Computed values

Within LDA (VWN), Pb5HgS6 (P-3m1) is found to have a calculated smallest direct gap of 0.428 eV.
Ge3Si7 (Imm2) was studied in PBEsol, where its calculated smallest direct gap equals 0.308 eV.
Within DD-r²SCANH, BeHg3TeS3 (R3m, no. 160) (-2.4% [1-100] uniaxial strain) is found to have a calculated smallest direct gap of 1.301 eV.
Rb2GaH5 (I4mm, no. 107) (lattice fixed to that of Rb2AuH5) was studied in HISS, where its calculated smallest direct gap equals 2.432 eV.
Cu2CdSiS2Te2 (C2, no. 5) (+1% [001] uniaxial strain) was studied in DD-r²SCANH, where its calculated smallest direct gap equals 1.701 eV.
o-HfO2 (Pca21, no. 29) (ε_biax = +2% in the (100) plane) was studied in LDA, where its calculated smallest direct gap equals 4.428 eV. Experiment gives unstrained HfO2 (phase not stated) a smallest direct gap of 5.9 eV.
Sn5S3Te2 (C2/m, no. 12) (lattice fixed to that of Pb5S3Te2) was studied in r2SCAN (remark: doubtful: the gap is so narrow that the bands may be crossed or inverted), where its calculated smallest direct gap equals 0.221 eV.
Within HISS, BiGaO3 (Cm) (at 6 GPa) is found to have a calculated smallest direct gap of 4.457 eV.
MgZn2SeTe2 (Imm2, no. 44) was studied in WC, where its calculated smallest direct gap equals 1.407 eV.
NaAlPH (P63mc, no. 186) was studied in HSE06, where its calculated smallest direct gap equals 3.852 eV.
Within r²SCAN+D3(BJ), GeSiC2 (P-6m2, no. 187) (+1% [11-20] uniaxial strain) is found to have a calculated smallest direct gap of 1.885 eV.
Within PBEsol, LiAgTa2S6 (R3, no. 146) is found to have a calculated smallest direct gap of 0.845 eV.
AlTe (R-3m, no. 166) (ε_biax = -0.75% in the (0001) plane) was studied in HSE06+D3(BJ), where its calculated smallest direct gap equals 2.445 eV.
KNaCa2Br6 (R3, no. 146) (lattice fixed to that of KNaSr2Br6) was studied in DD-PBE0+SOC, where its calculated smallest direct gap equals 7.044 eV.
Sr2AlSbO6 (I4/m, no. 87) was studied in SCAN0, where its calculated smallest direct gap equals 5.599 eV.
Ga2AlN2P (Imm2) (+2.4% biaxial strain in the (001) plane) was studied in HSE06, where its calculated smallest direct gap equals 1.358 eV.
Ba5Se4Te (Immm, no. 71) (lattice fixed to that of Pb5Se4Te) was studied in SCAN+rVV10, where its calculated smallest direct gap equals 1.405 eV.
Within r2SCAN, cotunnite-type PbBr2 (Pnma) (at 6 GPa) is found to have a calculated smallest direct gap of 3.654 eV. Measurements on PbBr2 (Pnma) at ambient pressure find an optical gap of 3.97 eV (8 K, polarized reflectance).
Within RS-DDH, ScSbO4 (Cmmm, no. 65) is found to have a calculated smallest direct gap of 3.869 eV.
Within GW (G0W0@HSE06), RbInAsH (P3m1) is found to have a calculated smallest direct gap of 1.786 eV.
Within HSE06, Na2ZnSiS4 (I-4, no. 82) is found to have a calculated smallest direct gap of 4.446 eV.
Within HSE06, ferroelectric LiTaO3 (ε_biax = +0.8% in the (10-10) plane) is found to have a calculated smallest direct gap of 5.375 eV. When unstrained LiTaO3 (R3c) is measured, the smallest direct gap is 4.9 eV (298 K).
GaBP2 (P-4m2, no. 115) (-0.8% [100] uniaxial strain) was studied in GW (G0W0@HSE06), where its calculated smallest direct gap equals 1.675 eV.
BaSr3Mg2Sb4 (Cm, no. 8) was studied in LDA, where its calculated smallest direct gap equals 1.058 eV.
Within LDA, NiO2 (P63mc, no. 186) (ε_biax = -0.75% in the (0001) plane) is found to have a calculated smallest direct gap of 1.165 eV.
Zn4Pb2Se4TeS (Cm, no. 8) (lattice fixed to that of Zn4Hg2Se4TeS) was studied in rMS-RPBEl, where its calculated smallest direct gap equals 0.722 eV.
H2InI5 (P1, no. 1) was studied in HSE06+D3(BJ), where its calculated smallest direct gap equals 3.288 eV.
Within HSE06+D3(BJ), HfZrS4 (P-3m1, no. 164) (ε_biax = +2.25% in the (0001) plane) is found to have a calculated smallest direct gap of 2.249 eV.
antifluorite Na2O was studied in PBE0, where its calculated smallest direct gap equals 4.207 eV.
chalcopyrite ZnSnP2 (ε_biax = +2% in the (001) plane) was studied in SCAN+rVV10, where its calculated smallest direct gap equals 0.940 eV. As measured, unstrained ZnSnP2 (I-42d) has a band gap of 1.66 eV.
Within HSE06, SiGe5N8 (Cc, no. 9) is found to have a calculated smallest direct gap of 4.422 eV.
Within HSE06, ScGaN2 (R-3m, no. 166) (under an applied pressure of 7.5 GPa) is found to have a calculated smallest direct gap of 4.252 eV.